Computed values

1. Ga3AsSb2 (Imm2): PET-OMAD-S (machine-learned potential) volume 26 Å³ per atom
2. β-trisilicon tetranitride, starting from the P63/m structure: non-SCC DFTB (tight binding) volume 10 Å³ per atom [experiment: volume = 10.39 Å³/atom (200 K, diffraction)]